We ran DD-RSH-CAM on trigonal La₂NOCl (P3m1, #156) and found that its calculated minimum direct band gap is 4.222 eV.
We ran MS0 on trigonal Zr₂TiCrS₈ (P3̄m1, #164) (at the lattice parameters of Zr₂TiTaS₈) and found that its DOS within ~0.4 eV of EF is 0.202 states/eV per atom, its DOS spin polarization near EF is 54.41 % and its largest local magnetic moment (spin contribution) is 2.784 μB.
We ran rMS-RPBEl on rhombohedral Nb₄W₂RuCu (R3̄m, #166) and found that its DOS within ~0.2 eV of EF is 0.577 states/eV per atom.
When cubic MgTiIrGa (F4̄3m, #216) is calculated with HSE06, the heat of formation is -0.7 eV/atom.
We ran rVV10 on monoclinic C₂H₄N₂Se₂ (P2₁/c, #14) and found that its directionally averaged hole effective mass (harmonic mean) is 1.224 m₀.
We ran PET-OMat-S+D3(BJ) (machine-learned potential) on tetragonal Sr₂Ca₂AsBiO (I4mm, #107) (+3% (110) biaxial strain) and found that its elastic strain energy is 15.40 meV/atom and its average in-plane normal stress (+ tensile, − compressive) is 2.936 GPa.
Experiment gives Cu3AsSe4 (I-42m) a formation enthalpy of -146.3 kJ/mol (powder, 298 K, EMF). We ran HSE06 on monoclinic Cu₃AsSe₄ (Pm, #6) (remark: doubtful: it includes the strain energy of another functional's geometry) and found that its heat of formation is -0.1 eV/atom.
When Sn4Cd4Te3Se5 (Cmm2) is calculated with r²SCAN+rVV10, the volume is 31 Å^3/atom.